Computed values

We ran r2SCAN+rVV10 on Sr2CaWO6 [I4/m, tetragonal] and found that its formation energy from the elements is -3.10 eV/atom.

When thallium bismuth selenide (TlBiSe2) [R-3m, rhombohedral] is calculated with r2SCAN+rVV10, the formation energy from the elements is -0.51 eV/atom.

When Rh3B2 [P6_3/mmc, hexagonal] is calculated with r²SCAN, the formation energy from the elements is -0.38 eV/atom.

When Dy3O4Br [Cmcm, orthorhombic] is calculated with GGA-PBE, the formation energy from the elements is -3.33 eV/atom.

We ran r²SCAN on U2Cr [P6/mmm, hexagonal] and found that its formation energy from the elements is 0.10 eV/atom.

When LiBeBO3 [P21] is calculated with r²SCAN, the formation energy from the elements is -2.70 eV/atom.

We ran GGA-PBE on layered lithium cobalt oxide [R-3m, rhombohedral] and found that its formation energy from the elements is -1.48 eV/atom. In the lab, it shows a formation enthalpy of -678.1 kJ/mol (powder, 298 K, high-temperature oxide melt drop solution calorimetry).

When CsRb2CuO2 [I4/mmm] is calculated with HSE, the formation energy from the elements is -0.96 eV/atom.

When BeCN2 [I-4m2, tetragonal] is calculated with r²SCAN, the formation energy from the elements is -0.54 eV/atom.

We ran r²SCAN on BaInPb [P6_3/mmc, hexagonal] and found that its formation energy from the elements is -0.67 eV/atom.

We ran r2SCAN+rVV10 on CsAgI2 [I4/mcm, tetragonal] and found that its formation energy from the elements is -1.04 eV/atom.

When CaEu2Te3 [P-3m1, trigonal] is calculated with r²SCAN, the formation energy from the elements is -1.95 eV/atom.

We ran r2SCAN+rVV10 on cesium hafnium bromide (Cs2HfBr6) [P-3m1, trigonal] and found that its formation energy from the elements is -1.91 eV/atom. In the lab, Cs2HfBr6 (Fm-3m) shows a formation enthalpy of -1793 kJ/mol, or -2.065 eV/atom (298 K).

When La2CuAuSe4 [P2/c, monoclinic] is calculated with r2SCAN+rVV10, the formation energy from the elements is -1.51 eV/atom.

We ran r²SCAN on PaIrAl [P-62m, hexagonal] and found that its formation energy from the elements is -0.96 eV/atom.

We ran GGA-PBE on Rb2TiSe3 [Cmcm, orthorhombic] and found that its formation energy from the elements is -1.26 eV/atom.

When LiGaSi2O6 [C2] is calculated with r²SCAN, the formation energy from the elements is -2.70 eV/atom.

We ran r2SCAN+rVV10 on cesium calcium chloride (CsCaCl3) [I4/mcm, tetragonal] and found that its formation energy from the elements is -2.69 eV/atom.

When Li2AuTl [F-43m] is calculated with GGA-PBE, the formation energy from the elements is -0.36 eV/atom.

When Li8Zn5Pb3 [P-43m, cubic] is calculated with r²SCAN, the formation energy from the elements is -0.28 eV/atom.

We ran r2SCAN+U on CuVF8 [Cmmm, orthorhombic] and found that its formation energy from the elements is -2.18 eV/atom.

We ran r2SCAN+rVV10 on ordered Ta3.5Nb0.5S [P4/nmm, tetragonal] and found that its formation energy from the elements is -0.45 eV/atom.

We ran r²SCAN on NaB2F7 [P2_1, monoclinic] and found that its formation energy from the elements is -3.10 eV/atom.

We ran GGA-PBE on FeMoO4 [F-43m] and found that its formation energy from the elements is -1.71 eV/atom. Measurements on FeMoO4 (phase not stated) find a formation enthalpy of -1075 kJ/mol (298 K).

When CsNpO4 [P2_1/c, monoclinic] is calculated with r²SCAN, the formation energy from the elements is -2.63 eV/atom.

When alpha-lithium orthoborate is calculated with r²SCAN, the formation energy from the elements is -2.36 eV/atom.

We ran r2SCAN+D4 on Pt2AlBr7 [P-1, triclinic] and found that its formation energy from the elements is -0.63 eV/atom.

When InCrS2 [R3m, rhombohedral] is calculated with r2SCAN+rVV10, the formation energy from the elements is -0.79 eV/atom.

We ran r²SCAN on NiPt5Be [P4/mmm, tetragonal] and found that its formation energy from the elements is -0.21 eV/atom.

When SrMnSbAs [Imm2, orthorhombic] is calculated with r²SCAN, the formation energy from the elements is -0.88 eV/atom.

When LuWN3 [Pna2_1, orthorhombic] is calculated with r²SCAN, the formation energy from the elements is -1.16 eV/atom.

We ran r²SCAN on Sr2AgO3 [Immm, orthorhombic] and found that its formation energy from the elements is -2.11 eV/atom.